GaAl2PSb2 [No. 156], biaxially strained by +2.4% in the (0001) plane; MS-B86bl; V/N: 27.9 A^3/atom
Zr4CN [No. 65], (010)-plane biaxial strain: +2%, cell clamped out of plane; optB86b-vdW; average DOS within approximately ±0.2 eV of the Fermi level: 0.635 states/eV per atom; E_strain: 15.84 meV/atom; mean biaxial stress (tension positive): 7.640 GPa
RhAsTe [No. 198]; MS2; calculated lowest direct bandgap: 1.035 eV
rocksalt ZnO, +1.5% axial strain in the [001] direction; HSE; calculated lowest direct bandgap: 3.765 eV [measured: unstrained ZnO (wurtzite, P63mc): band gap 3.37 eV]
Sc2InN3 [No. 139], biaxially strained by +0.75% in the (001) plane; GGA-PBEsol; V/N: 11.7 A^3/atom
MgSiO3 [No. 161]; GGA-PBEsol; Debye temperature from elastic wave velocities: 996.3 K [measured: MgSiO3 (Pbca): Debye temperature 732 K (single crystal, from elastic constants, mean sound speed from measured single-crystal elastic constants)]
YCu4Ga [No. 65]; GGA-PBEsol; heat of formation: -0.32 eV atom⁻¹
MgCu2In [No. 123]; GGA-PBEsol; lowest ω_opt(Γ) (< 0 if imaginary): 39.86 1/cm
NiAs-type SnCu, biaxially strained by +2.4% in the (10-10) plane; r²SCAN; V/N: 19.0 A^3/atom [measured: unstrained SnCu (P63/mmc): volume 19.33 Å³/atom (diffraction)]
PbNb2O6 [No. 12], biaxially strained by +3% in the (001) plane; AM05; V/N: 15.4 A^3/atom [measured: unstrained PbNb2O6 (R3m): volume 13.62 Å³/atom (diffraction)]
rhombohedral perovskite LaAlO3, biaxially strained by -4.5% in the (0001) plane; HSE06+BSE; index of refraction n at a wavelength of 589 nm accounting for electron-hole attraction: 2.166 [measured: unstrained LaAlO3 (R-3c): refractive index 2 (at 1240 nm, spectroscopic ellipsometry)]
LaCuO2 [No. 194]; WC; single-crystal elastic constant C33: 215.2 GPa; single-crystal elastic constant C44: 11.42 GPa; ν_VRH: 0.387
PtMn3B2 [No. 42]; HSE; lowest ω_opt(Γ) (< 0 if imaginary): -195.2 1/cm
full-Heusler NbFe2Al [No. 225], biaxially strained by +1% in the (110) plane; LC-ωPBE; calculated electronic band gap: 5.55 eV
HfZr4Ag [No. 123]; GGA-PBEsol (remark: without LO-TO splitting); top zone-centre optical mode: 185 1/cm
Pt2AgAu [No. 10], biaxially strained by -1% in the (001) plane; HSE; calculated electronic band gap: 0.00 eV
Zr4AlGe [No. 97]; HSE; heat of formation: -0.63 eV atom⁻¹
LiMg [No. 187]; GGA-PBEsol; calculated electronic band gap: 0.00 eV
PdAu [No. 8]; BEEF-vdW; V/N: 17.2 A^3/atom
PtNiGe2Si2 [R-3m]; HISS; average DOS within approximately ±0.2 eV of the Fermi level: 0.243 states/eV per atom
PtPdAgIn [No. 35]; optB88-vdW; calculated electronic band gap: 0.00 eV
InGa3TiSb5 [No. 160]; GGA-PBEsol; V/N: 30.1 A^3/atom
L12 CrPt3, biaxially strained by +0.75% in the (110) plane; HSE; V/N: 14.9 A^3/atom [measured: unstrained CrPt3 (Pm-3m): volume 14.52 Å³/atom (diffraction)]
SnCoGe [No. 216]; AM05; V/N: 16.8 A^3/atom